{"compound": "Al4 Pt3 Ru1", "space_group": "P4/mmm", "method": "PBEsol", "volume [Å3/atom]": 13.9}
{"compound": "CuBiS2", "space_group": "R-3m", "expt.": "CuBiS2 (Pnma): volume 21.85 Å³/atom (diffraction)", "method": "PBEsol", "volume [Å3/atom]": 19.1}
{"compound": "Ge5 S1 Se3 Te1", "space_group": "R3m", "method": "PBEsol", "volume [Å3/atom]": 22.2}
{"compound": "arsenic pentachloride", "space_group": "C2/m", "system": "at p = 2 GPa", "method": "PET-OMAD-S+D3(BJ) (machine-learned potential)", "volume [Å3/atom]": 22.4}
{"compound": "Br1 C6 I2 N3 O6", "space_group": "C2", "method": "rVV10", "volume [Å3/atom]": 18.0}
{"compound": "cubic PuAl3", "method": "HSE06", "remark": "doubtful: the cells may be in different spin or electronic states, so their differences needn't come from the stated change", "volume [Å3/atom]": 19.4}
{"compound": "C8H6S2", "space_group": "P21/c", "system": "-0.75% uniaxial strain along [001]", "expt.": "unstrained C8H6S2 (P21/c): volume 11.96 Å³/atom (173 K, diffraction)", "method": "r2SCAN+D3(BJ)", "volume [Å3/atom]": 11.4}
{"compound": "Cl2 Ni1 O2 Sr2", "space_group": "I4/mmm", "system": "collinear AFM, moments changing sign from one (101) plane to the next", "method": "PBEsol", "volume [Å3/atom]": 17.0}